Ta3Ru2Ga [P4/mmm] was studied in PBEsol (remark: without LO-TO splitting), where its ω_max(Γ) equals 216 cm^-1. Within PBEsol, RuCu2Al [Fm-3m, #225] is found to have a volume of 12.6 Å3/atom. Hf2MoNbN4 [I-4m2] was studied in SevenNet-l3i5 (machine-learned potential), where its ΔEf equals -1.21 eV atom⁻¹. HfWSi [P3m1, #156] was studied in PBEsol (remark: doubtful), where its resistivity ρ at 300 K equals 68.3 uOhm cm. In the lab, GaN (P63mc) shows a volume of 11.52 Å³/atom (diffraction). wurtzite GaN [P63mc] was studied in AM05, where its volume equals 11.3 Å3/atom. Within PBEsol on HSE06 bands + spin-orbit coupling, NaYSe2 [R-3m, #166] (under biaxial strain of -1.6% in the (0001) plane) is found to have an orientation-averaged electron mobility at 300 K of 41.02 cm²/Vs, a mean μe in the strained plane at 300 K of 45.07 cm²/Vs, a cross-plane electron mobility (normal to the strained plane, 300 K) of 32.91 cm²/Vs, a directionally averaged hole mobility at 300 K of 37.90 cm²/Vs, a μp (∥ strained plane, avg., 300 K) of 51.35 cm²/Vs and a hole mobility perpendicular to the strained plane at 300 K of 11.00 cm²/Vs. Within PBEsol, Al2ScInN4 [R-3m, #166] is found to have a volume of 10.1 Å3/atom. LiYSe2 [R-3m, #166] was studied in PBEsol, where its hole effective mass mh* harmonically averaged over directions equals 0.603 mₑ, its G_VRH equals 28.24 GPa, its Hill-averaged Young's modulus equals 70.21 GPa, its stiffness matrix element C11 equals 99.97 GPa and its stiffness matrix element C12 equals 27.55 GPa.